Computed values

Calculations on neutral antisite selenium on the bismuth sublattice in Na3BiSe4 (I-43m) (32-atom host supercell) with r2SCAN meta-GGA yield a mean outward shift of the defect site's first shell of neighbours of -0.156 Å and a largest shift of a host atom of 0.156 Å.
Calculations on the (10-10) facet of ZnO (film thickness 11.4 Å) with vdW-DF-cx yield an ionization energy of 5.96 eV. In experiments on it, the ionisation energy is 7.82 eV ((10-10) face).
Calculations on a neutral H interstitial in GaAlAs2 (Cm) (32-atom cell) with DFT (PBEsol) yield a theoretical widest gap near the Fermi level of 0.831 eV and a theoretical gap between filled and empty levels of 0.000 eV.
With PET-OMat-S+D3(BJ) (machine-learned potential), we obtain for a freestanding sheet of Sb4SeTe5 (P2/m) (2L) a cleavage energy of 0.40 J/m2.
With HSE03, we obtain for the (110) facet of TlPbI3 (Cmcm) (film thickness 8.7 Å) an electron affinity of 3.30 eV.
Calculations on a neutral zinc-site vacancy in Mg3ZnO4 (R-3m) (32-atom host supercell) with HSE06+D3(BJ) yield a theoretical widest gap near the Fermi level of 5.065 eV, a theoretical gap between filled and empty levels of 0.000 eV, a net spin moment of the cell of 2 μB and a largest spin moment on one atom of 0.244 μB.
Calculations on BaSrTiNbO6 (Pmmm) with r2SCAN meta-GGA (remark: doubtful: it includes the strain energy of another functional's geometry) yield an energy of mixing from Sr2TiNbO6 and Ba2TiNbO6 in the P4/mmm structure of 3.325 meV/atom.
With DFT (PBE), we obtain for Ga5As4Sb (Imm2) a theoretical band gap of 0.00 eV.
Calculations on the (100) facet of ZrTi5N6 (C2/m) (film thickness 12.8 Å) with DFT (PBEsol) yield a work function of 3.05 eV.
With DFT (PBEsol), we obtain for In3Al3P4As2 (Cm) a lattice constant a of 15.03 Å, a lattice constant b of 4.055 Å, a lattice constant c of 9.660 Å, a density of 4.098 g/cm³, a mean distance to the nearest neighbour of 2.425 Å and a β of the conventional cell of 105.8 °.
Calculations on a neutral oxygen-site vacancy (site 1 of 9) in LaYO3 (P1) (relative to the pure elements, supercell of 30 atoms) with DFT (PBE) yield a defect formation energy of 6.26 eV.
With r2SCAN meta-GGA, we obtain for the (010) facet of GeSi3 (Pmc2_1) (H-terminated 6.7 Å slab) a surface energy relative to the bulk and H2 molecules of 0.216 J/m².